Simulation summary

monoclinic NbSmSr2O6 (P2_1/c) / G0W0 from r²SCAN (remark: 4f levels left out) / smallest vertical quasi-particle gap at the G₀W₀ level with an r²SCAN reference 5.41 eV / Eg,dir − Eg (G0W0 on r2SCAN) 0.08 eV
cubic YPtSb (yttrium platinum antimonide) (F-43m), start: r²SCAN / G0W0 from r²SCAN / smallest vertical quasi-particle gap at the G₀W₀ level with an r²SCAN reference 0.61 eV / Eg,dir − Eg (G0W0 on r2SCAN) 0.00 eV [measured: band gap = 0.16 eV (high-temperature resistivity)]